Formula & Symmetry & Case & measured & Method & Remark & Result \\
\hline
intermetallic NbAuAl & P6_3/mmc & - & - & MACE-MPA-0 (machine-learned potential) & - & elastic constant C44 64.07 GPa; Poisson's ratio (Hill average) 0.339; longitudinal speed of sound in a polycrystal 4.592 km/s; transverse speed of sound in a polycrystal 2.265 km/s; elastic Debye temperature 295.6 K \\
ordered Hf0.75Ti0.25O2 & C2/m & keeping the Hf3ZrO8 lattice & - & HSE06 & - & mean distance to the nearest neighbour 2.047 Å; mean distance from the Ti site to its 6 nearest neighbours 2.017 Å \\
chalcopyrite copper gallium ditelluride & - & +3% uniaxial deformation along [100] & - & HISS+SOC & - & volume 28 Å³ per atom \\
Cd2Hg3Te5 & R3m & -3% biaxial strain in the (0001) plane & - & N12 & - & energy relative to the unstrained cell 15.44 meV/atom; mean in-plane stress, positive in tension -2.305 GPa \\
LaTaO4 & I41/a & +2.4% biaxial strain in the (001) plane & - & HSE06 & - & lattice constant a 5.532 Å; lattice constant c 11.38 Å; density 7.317 g/cm³; mean distance to the nearest neighbour 1.975 Å; shortest distance from Ta to its first shell of neighbours 1.871 Å; longest distance from Ta to its first shell of neighbours 1.871 Å \\
Cu2InGaSe4 (copper indium gallium selenide) & I-42m & - & - & HSE06 & - & computed band gap 0.8 eV \\
intermetallic IrCuPt4 & I422 & keeping the IrCuAl4 lattice & - & PBEsol & - & resistivity times mean free path, ρλ (along c) 7.780 10⁻¹⁶ Ω m² \\
molybdenum(III) bromide & R-3c & - & - & mBEEF & not the ground state & computed band gap 1.4 eV \\
Ti3PtB4 (titanium platinum boride) & Pmmm & keeping the V3PtB4 lattice & - & PBEsol & - & electron-phonon coupling constant λ 0.849; electrons' mean free path at 300 K 5.465 nm \\
rubidium cyanamide & C2/m & - & - & optB86b-vdW & - & computed smallest direct gap 3.062 eV \\
LiAgIn2S4 & I-4 & - & - & r2SCAN & - & lowest optical phonon at the zone centre (negative if imaginary) 52.21 cm⁻¹; mean electronic relative permittivity 5.411; long-wavelength refractive index (mean over directions) 2.326 \\
ScZrP2 (scandium zirconium phosphide) & I4_1/amd & - & - & PBEsol & - & lowest optical phonon at the zone centre (negative if imaginary) 127.6 cm⁻¹; resistivity from phonons at 300 K (in the basal plane) 17.75 μΩ cm; resistivity from phonons at 300 K (along c) 28.60 μΩ cm; electron-phonon coupling constant λ 0.384; electrons' mean free path at 300 K 7.312 nm \\
PbO2 & I4/m & - & - & HSE06 & - & computed smallest direct gap 1.625 eV \\
PtRbO6Cl & P312 & - & - & PBEsol & - & computed smallest direct gap 1.727 eV \\
Ru2CaGeAs & I4mm & -0.5% isotropic strain within the (100) plane & - & optB88-vdW & - & density of states within about 0.2 eV of the Fermi level 0.565 states/eV per atom; energy relative to the unstrained cell 0.509 meV/atom; mean in-plane stress, positive in tension -0.911 GPa \\
Y3GaO6 (yttrium gallium oxide) & Cmc2_1 & P = 4 GPa & Y3GaO6 (Cmc21) at ambient pressure: band gap 5.49 eV (powder, UV-visible absorption) & r2SCAN & - & computed band gap 4.5 eV \\